With PBE, we obtain for rutile FeF2 a maximum spin magnetic moment on a single atom of 3.512 μ_B. In experiments on FeF2 (P42/mnm), the ordered moment is 4.05 μB (rutile, powder, for Fe, neutron diffraction).
With mBJ, we obtain for rhombohedral FeAlBi2O6 in No. 146 (uniaxially strained by +3% along [0001]) (remark: not the ground state) a maximum spin magnetic moment on a single atom of 4.118 μ_B.
Calculations on tetragonal RuTiSr2O6 in No. 123 with HSE06 (remark: doubtful: a missing or small moment may come from starting with too little spin, or none) yield a maximum spin magnetic moment on a single atom of 0.095 μ_B.
Calculations on orthorhombic CrNiAg2F7 in No. 74 with PBE+U yield a maximum spin magnetic moment on a single atom of 2.930 μ_B.